DFT (PBE) predicts that ordered CuAlSe1.5Te0.5 (space group C2, monoclinic) (uniaxial strain ε = +0.8% along [100]) has a volume per atom of 24 Å3/atom.
DFT (PBE) gives ordered W0.5Mo0.5O3 (space group Cmm2, orthorhombic) a volume per atom of 14 Å3/atom.
PET-OMat-S (machine-learned potential) predicts that Sc3GaO6 (space group R3) (at 4 GPa) has a volume per atom of 11 Å3/atom.
SevenNet-0 (machine-learned potential) predicts that Sr2NbSnO6 (space group P4/mmm, tetragonal) has a volume per atom of 14 Å3/atom.
PBE+D3(BJ) gives Janus SnSSe (under an applied pressure of 0.5 GPa) a volume per atom of 24 Å3/atom.
PET-OMat-S (machine-learned potential) predicts that Tl5Te3 (space group I4/mcm) (-1% biaxial strain in the (100) plane) has a volume per atom of 33 Å3/atom. Measurements on unstrained Tl5Te3 (I4/mcm) find a volume of 31.37 Å³/atom (diffraction).
MACE-MPA-0 (machine-learned potential) gives TiC3O8 (space group C2, monoclinic) a volume per atom of 9 Å3/atom.
MACE-MPA-0+D3(BJ) (machine-learned potential) predicts that ordered AlSe0.75S0.25 (space group P3m1, trigonal) has a volume per atom of 24 Å3/atom.
GFN1-xTB (tight binding) predicts that ordered Si0.5Ge0.5 (space group P-6m2, hexagonal) has a volume per atom of 23 Å3/atom.
MACE-MPA-0 (machine-learned potential) gives Cr2O3 (space group R-3c) a volume per atom of 10 Å3/atom. In experiments on it, the volume is 9.64 Å³/atom (diffraction).
DFT (PBE) predicts that AgO (space group P42/mmc) has a volume per atom of 15 Å3/atom. In the lab, AgO (C2/c) shows a volume of 13.31 Å³/atom (diffraction).
MACE-MPA-0 (machine-learned potential) gives wurtzite InAs a volume per atom of 30 Å3/atom. As measured, InAs (F-43m) has a volume of 27.79 Å³/atom (diffraction).